DFT results

Crystal & Space group & System & Theory & Remark & Result & experiment \\
\hline
CuFe5Se6 & P-3m1 & -1% uniaxial strain along [11-20] & SevenNet-l3i5 (machine-learned potential) & - & volume 16.2 Å³/atom & - \\
pyrite-type CdSe$_2$ & - & - & LDA (VWN) & - & calculated direct band gap 0.655 eV & - \\
In$_4$GaAlP$_6$ & Cm, #8 & -1.5% [100] uniaxial strain & rVV10 & - & conduction-band effective mass 0.09 m_e & - \\
ZrSnO$_4$ & C2, #5 & - & DFT-PBE & - & calculated bandgap 2.75 eV & - \\
BeGeCTe & R3m, #160 & - & DFT-PBEsol & doubtful: it includes the strain energy of another functional's geometry & E$_{form}$ 0.71 eV per atom & - \\
Cs$_2$SnClI$_5$ & I4mm, #107 & 1 GPa & PW91 & - & volume 40.3 Å³/atom & - \\
Li$_3$Sb & P4/mmm, #123 & - & PET-OMat-S (machine-learned potential) & - & G$_{VRH}$ 18.95 GPa; polycrystalline Young's modulus (Hill) 47.76 GPa; ν$_H$ 0.260; polycrystalline longitudinal sound velocity 4.256 km/s; aggregate shear-wave velocity V$_S$ 2.423 km/s; θ$_D$^el 304.1 K & - \\
Zr$_6$BiSb & P$\bar{6}$m2, #187 & fixed Ti$_6$BiSb cell & DFT-PBE & - & mean distance to the closest neighbouring atom 2.938 angstrom; average Zr-site bond length (12 nearest neighbors) 2.954 angstrom & - \\
CsCu3S2 & P-3m1 & -4.5% uniaxial strain along [1-100] & DFT-PBE & - & orientationally averaged effective hole mass (harmonic average) 0.694 m_e; ΔE vs. the undeformed cell 3.475 meV/atom; longitudinal stress in uniaxial tension (+) or compression (−) -0.795 GPa & - \\
Ga4Al2N3P3 & Cm & -1.5% biaxial strain in the (100) plane & DFT-PBEsol & - & unit-cell parameter a 13.11 angstrom; cell length b 3.454 angstrom; unit cell dimension c 8.197 angstrom; crystal density 4.339 g/cm³; mean distance to the closest neighbouring atom 2.055 angstrom; distance from gallium to the closest atom in its first coordination shell 1.980 angstrom & - \\
RhCu$_2$Al$_6$ & C2/m, #12 & 15 GPa & PET-OMat-S (machine-learned potential) & - & volume 14.8 Å³/atom & - \\
Ba$_2$CuTe$_3$ & P$\bar{6}$, #174 & 8 GPa & DFT-PBEsol & doubtful & total DOS at the Fermi energy 0.222 states/eV per atom & - \\
SnMoSe4 & P-6m2 & -3% biaxial strain in the (0001) plane, other dimensions held & DFT (LDA) & - & average DOS within approximately ±0.2 eV of the Fermi level 0.403 states/eV per atom & - \\
GeSi$_5$ & Pmma, #51 & 4.5 GPa & GW (G0W0@PBE) & - & calculated direct band gap 1.086 eV & - \\
CoNiAl & P3m1 & -2.25% biaxial strain in the (10-10) plane & DFT-PBEsol & - & average DOS within approximately ±0.2 eV of the Fermi level 1.061 states/eV per atom; mean carrier speed at the Fermi energy 2.190 10⁵ m/s; spin polarization around the Fermi energy -33.45 %; maximum spin magnetic moment on a single atom 0.839 Bohr magnetons; mean biaxial stress (tension positive) -7.062 GPa & - \\
zincblende SiGe & - & biaxial ε$_∥$ = -1.6%, (110) plane & DFT-PBE & - & ΔE vs. the undeformed cell 6.287 meV/atom; mean biaxial stress (tension positive) -2.910 GPa & - \\
SiS$_2$ & P2$_1$/c, #14 & - & PBE+D3(BJ) & - & minimum optical phonon frequency ω$_{min}$ at the Γ point (imaginary modes negative) 80.36 cm^-1; mean electronic dielectric constant ε$_∞$ 4.798 & - \\
Zn$_2$SSe & P$\bar{4}$m2, #115 & uniaxially strained by +2.4% along [001], zero transverse strain & PBE0@PBE & - & calculated bandgap 3.11 eV & - \\
InGaAl2N4 & I-4 & +1.2% uniaxial strain along [100] & PET-MAD-S 1.6 (machine-learned potential) & - & ΔE vs. the undeformed cell 0.873 meV/atom; longitudinal stress in uniaxial tension (+) or compression (−) 2.054 GPa & - \\
Co$_3$Pd$_2$Ge$_2$Si$_3$ & Cmmm, #65 & fixed Ru$_3$Pd$_2$Ge$_2$Si$_3$ cell & DFT-PBEsol & doubtful & average DOS within approximately ±0.2 eV of the Fermi level 0.722 states/eV per atom & - \\
Bi$_2$RuFeO$_6$ & R3, #146 & biaxial ε$_∥$ = -3%, (11$\bar{2}$0) plane & SevenNet-0 (machine-learned potential) & - & ΔE vs. the undeformed cell 8.895 meV/atom; mean biaxial stress (tension positive) -2.908 GPa & - \\
Ta$_2$TiMoS$_8$ & Pmm2, #25 & - & DFT (LDA) & - & volume 17.7 Å³/atom & - \\
Sc$_4$InN$_5$ & Immm, #71 & biaxial ε$_∥$ = +1.6%, (010) plane & DFT (LDA) & - & volume 11.5 Å³/atom & - \\
CdBe$_3$S$_2$Te$_2$ & Cmm2, #35 & - & DFT-PBE & - & calculated bandgap 1.24 eV & - \\
Zr$_3$TiO$_6$Te$_2$ & Pm, #6 & - & DFT-r2SCAN & - & E$_{form}$ -2.80 eV per atom & - \\
NbW$_3$S$_2$Se$_6$ & Cm, #8 & biaxial ε$_∥$ = +0.8%, (001) plane & PBE+D3(BJ) & - & ΔE vs. the undeformed cell 0.985 meV/atom; mean biaxial stress (tension positive) 1.023 GPa & - \\
TiSi2O6 & C222 & - & optB88-vdW & doubtful & conduction-band effective mass 3.65 m_e & - \\
BaSrTi$_2$O$_6$ & Pmm2, #25 & +2.4% [001] uniaxial strain & rigid-ion Morse (force field) & doubtful & ΔE vs. the undeformed cell 5.099 meV/atom; longitudinal stress in uniaxial tension (+) or compression (−) 5.406 GPa & - \\
Ni$_5$CuSb$_2$ & Amm2, #38 & - & revPBE & - & volume 13.8 Å³/atom & - \\
InGaAlN$_3$ & Cm, #8 & biaxial ε$_∥$ = +1.2%, (010) plane & HSE06@PBE & - & calculated direct band gap 2.062 eV & - \\
CdTe & I4/mmm, #139 & - & DFT-r2SCAN & - & volume 28.2 Å³/atom & CdTe (F-43m): volume = 34.01 Å³/atom (diffraction) \\
TlTiV$_2$F$_{10}$ & Fdd2, #43 & - & PBE+U & - & volume 15.6 Å³/atom & - \\